First-principles data

DFT-r2SCAN gives Ti$_{5}$S$_{4}$ (space group I4/m) a lattice parameter a of 9.382 angstrom, a c of 3.364 angstrom, a density ρ of 4.122 g cm⁻³, an average nearest-neighbor distance of 2.473 angstrom and an average nearest-neighbor distance around Ti (CN = 5) of 2.506 angstrom.
PBEsol+SOC gives Mn$_{2}$RhB$_{2}$ (space group Cmmm) (applied [010]–[001] shear of +3%) a total magnetic moment per atom of 1.11 Bohr magnetons per atom.
DFT-r2SCAN predicts that tantalum diantimonide (space group Immm) has a density ρ of 9.602 g cm⁻³, an average nearest-neighbor distance of 2.819 angstrom, a lattice parameter a of 5.260 angstrom, a length of lattice vector b of 5.808 angstrom, a c of 9.612 angstrom and an average distance from the Ta site to its 8 nearest neighbors of 3.014 angstrom.
DFT-r2SCAN predicts that Li3Lu2ScPt3Pb3 (space group Imm2) (remark: without LO-TO splitting) has a maximum zone-center phonon frequency (no LO-TO splitting) of 342 1/cm.
DFT-HSE06 gives Mg2PtAg (space group P4/mmm) a cell volume per atom of 17.0 Å³/atom.
PBEsol+DMFT predicts that PdP2 (space group C2/c) (-1.6% uniaxial strain along [001]) has a largest long-lived d-shell local moment in the paramagnetic state of 0.000 Bohr magnetons and a max. instantaneous d moment of 0.769 Bohr magnetons.
MVS gives OsTlCl$_{6}$ (space group R$\bar{3}$m) a total magnetic moment per atom of 0.00 Bohr magnetons per atom.
DFT-HSE06 gives SrCaMgAs$_{2}$ (space group Cmc2$_{1}$) an effective mass of electrons of 0.32 mₑ.
DFT-HSE06 predicts that Ba4SSe3 (space group Cmmm) (+2.4% biaxial strain in the (100) plane) has a calculated smallest direct gap of 2.865 eV.
DFT-HSE06 predicts that HfNbZn$_{6}$ (space group P4/mmm) has a calculated band gap of 0.00 eV.
vdW-DF2 gives ZnCdO$_{2}$ (space group P4/mmm) (uniaxial strain ∥ [001]: +3.6%) (remark: without LO-TO splitting) a maximum zone-center phonon frequency (no LO-TO splitting) of 377 1/cm.
PET-OMat-S (machine-learned potential) predicts that La2AsTe (space group R-3m) (+1% biaxial strain in the (11-20) plane, other dimensions held) (remark: without LO-TO splitting) has a maximum zone-center phonon frequency (no LO-TO splitting) of 162 1/cm.
DFT-PBEsol gives BaSrAgAuO$_{4}$ (space group P$\bar{1}$) (remark: doubtful) a mean electronic dielectric constant ε$_{∞}$ of 8.189 and an orientationally averaged refractive index in the long-wavelength limit of 2.862.
DFT-PBEsol gives BaNa2La (space group P4/mmm) (on the lattice of BaCa2La) a product of resistivity and electron mean free path in the ab plane of 13.22 10⁻¹⁶ Ω m² and a product of resistivity and electron mean free path along the c direction of 26.52 10⁻¹⁶ Ω m².
DFT-PBEsol predicts that wurtzite indium(III) antimonide (remark: without LO-TO splitting) has a maximum zone-center phonon frequency (no LO-TO splitting) of 175 1/cm. Measurements on InSb (zincblende, F-43m) find a highest zone-centre phonon of 179.6 cm⁻¹ (300 K, polarized micro-Raman).
DFT-PBEsol gives Zr2AgAl (space group I4/mmm) an electrical resistivity at 300 K of 26.8 micro-ohm cm.
vdW-DF-C09 gives TiMo3Ru4 (space group P-6m2) a N(E) within ~0.2 eV of E$_{F}$ of 1.095 states/eV per atom.
PET-OMAD-S (machine-learned potential) gives Ta5NbC3 (space group Cm) a polycrystalline transverse sound velocity of 3.097 km/s and a Θ$_{D}$ (elastic) of 429.8 K.
optB88-vdW gives WRh (space group Pmma) (+2.4% biaxial strain parallel to (010)) a N(E) within ~0.2 eV of E$_{F}$ of 0.786 states/eV per atom and a Fermi-surface average of v$_{F}$ of 5.040 10⁵ m/s.
SevenNet-l3i5 (machine-learned potential) predicts that cadmium silicon phosphide (space group I$\bar{4}$2d) (+2% biaxial strain parallel to (100)) has a cell volume per atom of 22.0 Å³/atom.
DFT-HSE06 gives Mo$_{2}$Si$_{3}$C$_{5}$ (space group R3m) (uniaxial strain ∥ [0001]: -0.5%) a cell volume per atom of 11.2 Å³/atom.
G0W0+BSE predicts that SrTa2O6 (space group C2/m) has a binding energy E$_{b}$ of the lowest-energy direct exciton of 1.317 eV, a spectral position of the lowest-energy bright exciton of 5.534 eV and a BSE refractive index at 589 nm of 1.934.
HISS predicts that CSi3 (space group Cm) has a N(E) within ~0.4 eV of E$_{F}$ of 0.029 states/eV per atom.
TM predicts that YZnSn2 (space group P4/nmm) has a calculated band gap of 0.00 eV.